Calculated properties

1. Ti2SrPbO6 in P4mm, -3% uniaxial strain along [110]: PET-OMAD-S+D3(BJ) (machine-learned potential) (remark: doubtful: it relaxed to a cell whose proportions differ from the given one's by over 8%) energy relative to the unstrained cell 8.739 meV/atom, uniaxial stress, positive in tension -8.024 GPa
2. Ga2SbAs in P3m1, P3m1 order with 50% unlike pairs: DFT-PBEsol theoretical band gap 0.00 eV [experiment: GaAs0.5Sb0.5 (alloy, F-43m): band gap 0.81 eV]
3. PbSi5C3Ge3 in P3m1: GFN1-xTB (tight binding) bulk modulus 104 GPa
4. ZrNbO4 in P-4m2: DFT (LDA) density of states within about 0.2 eV of the Fermi level 0.637 states/eV per atom, shear modulus (Hill average) 86.63 GPa, Young's modulus (Hill average) 230.3 GPa, elastic constant C11 440.1 GPa, elastic constant C12 234.2 GPa, elastic constant C13 92.55 GPa
5. Al2GaGdO6 in Cm: SevenNet-0+D3(BJ) (machine-learned potential) lowest optical phonon at the zone centre (negative if imaginary) 75.02 cm⁻¹
6. SnBaS2 in P2_1/c, +2% biaxial strain in the (010) plane: DFT (LDA) longest distance from S to its first shell of neighbours 2.616 Å, strain normal to the (010) plane -1.215 %
7. Cu3Ba2YO7 in Pmmm, -0.5% biaxial strain in the (001) plane: DFT (r2SCAN) lattice constant a 3.792 Å, lattice constant b 3.854 Å, lattice constant c 11.69 Å, density 6.476 g/cm³, mean distance to the nearest neighbour 2.066 Å, shortest distance from O to its first shell of neighbours 1.853 Å [experiment: Cu3Ba2YO7 (Pmmm): a = 3.813, b = 3.88, c = 11.633 Å (diffraction, on the paper's own axes); unstrained Cu3Ba2YO7 (Pmmm): density 6.38 g/cm³ (X-ray density)]
8. ZnSnO2 in Pm, on the lattice of CdSnO2: rev-vdW-DF2 mean distance to the nearest neighbour 2.001 Å, mean distance from the Zn site to its 4 nearest neighbours 2.323 Å
9. In4Ag3 in I4/mmm, -1.5% biaxial strain in the (001) plane: DFT (LDA) theoretical band gap 0.00 eV
10. Pd3Nb2Se8 in Pbam: DFT-PBE lattice constant a 11.22 Å, lattice constant b 15.56 Å, lattice constant c 3.612 Å, density 5.985 g/cm³, mean distance to the nearest neighbour 2.493 Å
11. HfSeTe, two-dimensional (2D) nanosheet, +4.8% biaxial strain in its plane: DFT (r2SCAN) energy relative to the unstrained cell 43.73 meV/atom, mean in-plane stress, positive in tension 3.182 N/m
12. TaN (tantalum mononitride) in I4_1md: rev-vdW-DF2 theoretical band gap 0.61 eV [experiment: TaN (ε, hexagonal B35): band gap 0 eV (a metal, no gap)]